DFT results

Within DFT-PBE, schreibersite (NiFe2P) is found to have a largest atomic moment of 2.23 μB, a magnetisation of 1.00 T, a size of the spin polarisation at Fermi level of 31 % and a lead of parallel spins over the best other order of 41.6 meV per magnetic atom.

MnAs (manganese arsenide) [P4/nmm] was studied in DFT (r2SCAN), where its largest atomic moment equals 3.63 μB, its magnetisation equals 0.00 T, its size of the spin polarisation at Fermi level equals 0.0 % and its lead of parallel spins over the best other order equals -99 meV per magnetic atom. Experimentally, MnAs (NiAs type, P63/mmc) has an ordered moment of 3.4 μB (for Mn). Experimentally, MnAs (P63/mmc) has a saturation magnetisation of 0.842 T (298 K).

Within DFT (r2SCAN), MnCs3H5 [I4/mcm] is found to have a largest atomic moment of 3.44 μB, a magnetisation of 0.00 T and a lead of parallel spins over the best other order of -5 meV per magnetic atom.

K4CuO4 [I-42m] was studied in DFT (r2SCAN), where its largest atomic moment equals 1.01 μB, its magnetisation equals 0.00 T and its lead of parallel spins over the best other order equals -1 meV per magnetic atom.

CuNi5Co [Cm] was studied in DFT (r2SCAN), where its largest atomic moment equals 2.05 μB, its magnetisation equals 0.84 T, its size of the spin polarisation at Fermi level equals 71 % and its lead of parallel spins over the best other order equals 27 meV per magnetic atom.

CuNiCl4 [I-4] was studied in DFT (r2SCAN), where its largest atomic moment equals 1.66 μB, its magnetisation equals 0.24 T and its lead of parallel spins over the best other order equals 19.6 meV per magnetic atom.

Within r²SCAN+rVV10, BiMn2Sr2As3 [Imm2] is found to have a largest atomic moment of 3.95 μB, a magnetisation of 0.00 T and a lead of parallel spins over the best other order of -427.5 meV per magnetic atom.

Sn3Pt2IrU3 [P-6] was studied in DFT-PBE, where its largest atomic moment equals 2.21 μB, its magnetisation equals 0.46 T, its size of the spin polarisation at Fermi level equals 84 % and its lead of parallel spins over the best other order equals 33 meV per magnetic atom.

Within r²SCAN+U, Fe7O10 [Cm] is found to have a largest atomic moment of 3.92 μB, a magnetisation of 0.00 T and a lead of parallel spins over the best other order of -175 meV per magnetic atom.

Sc2CuO4 [I4/mmm] was studied in r²SCAN+rVV10, where its largest atomic moment equals 0.48 μB, its magnetisation equals 0.00 T and its lead of parallel spins over the best other order equals -86 meV per magnetic atom.

CrKI4 [R-3] was studied in DFT-PBE, where its largest atomic moment equals 3.10 μB, its magnetisation equals 0.15 T, its size of the spin polarisation at Fermi level equals 99 % and its lead of parallel spins over the best other order equals 27 meV per magnetic atom.

CuMn2S3 [Cc] was studied in DFT (r2SCAN) (remark: the magnetic order is undecided), where its largest atomic moment equals 3.96 μB, its magnetisation equals 0.00 T, its size of the spin polarisation at Fermi level equals 0.0 % and its lead of parallel spins over the best other order equals -3.4 meV per magnetic atom.

Within DFT (r2SCAN), Mn2NaSbTe [P4mm] is found to have a largest atomic moment of 4.18 μB, a magnetisation of 0.00 T and a lead of parallel spins over the best other order of -342 meV per magnetic atom.

Within DFT (r2SCAN), Rb2NaYbF6 [Fm-3m] (remark: the magnetic order is undecided) is found to have a largest atomic moment of 0.96 μB, a magnetisation of 0.07 T and a lead of parallel spins over the best other order of 0.0 meV per magnetic atom.

FeV2P3 [R-3c] was studied in DFT (r2SCAN), where its largest atomic moment equals 2.39 μB, its magnetisation equals 0.00 T and its size of the spin polarisation at Fermi level equals 0.0 %.

MnP (manganese phosphide) [Fm-3m] was studied in DFT (r2SCAN), where its largest atomic moment equals 3.77 μB, its magnetisation equals 1.44 T, its size of the spin polarisation at Fermi level equals 49 % and its lead of parallel spins over the best other order equals 5.1 meV per magnetic atom. Experimentally, MnP (MnP type, Pnma) has a saturation moment per atom of 0.65 μB (saturation magnetisation). Experimentally, MnP (Pnma) has an ordered moment of 1.3 μB (for Mn).

CoIr2Ge [I4/mmm] was studied in DFT (r2SCAN), where its largest atomic moment equals 1.88 μB, its magnetisation equals 0.48 T, its size of the spin polarisation at Fermi level equals 7 % and its lead of parallel spins over the best other order equals 48 meV per magnetic atom.

Within DFT (r2SCAN), Mn4MgBaAs4 [I4mm] is found to have a largest atomic moment of 3.83 μB, a magnetisation of 0.00 T, a size of the spin polarisation at Fermi level of 0.0 % and a lead of parallel spins over the best other order of -385 meV per magnetic atom.

RhLi2F7 [Cccm] was studied in DFT-PBE, where its largest atomic moment equals 0.93 μB, its magnetisation equals 0.16 T, its size of the spin polarisation at Fermi level equals 100 % and its lead of parallel spins over the best other order equals 3 meV per magnetic atom.

Within DFT-PBE, Li6CoAl3 [Pmm2] is found to have a largest atomic moment of 0.62 μB, a magnetisation of 0.04 T, a size of the spin polarisation at Fermi level of 7 % and a lead of parallel spins over the best other order of 0.0 meV per magnetic atom.

Mn6TiGe6 [Immm] was studied in DFT (r2SCAN), where its largest atomic moment equals 2.48 μB, its magnetisation equals 0.87 T, its size of the spin polarisation at Fermi level equals 13 % and its lead of parallel spins over the best other order equals 49 meV per magnetic atom.

Ga3Co5 [Pbam] was studied in DFT (r2SCAN) (remark: the magnetic order is undecided), where its largest atomic moment equals 1.90 μB, its magnetisation equals 0.86 T, its size of the spin polarisation at Fermi level equals 55 % and its lead of parallel spins over the best other order equals 0.0 meV per magnetic atom.

Mn2Na3O5 [P-1] was studied in r²SCAN+U, where its largest atomic moment equals 3.29 μB, its magnetisation equals 0.00 T and its lead of parallel spins over the best other order equals -14 meV per magnetic atom.

Within r²SCAN+U+rVV10, Mn2(OH)F3 [Pm] is found to have a largest atomic moment of 4.25 μB, a magnetisation of 0.00 T and a lead of parallel spins over the best other order of -23 meV per magnetic atom.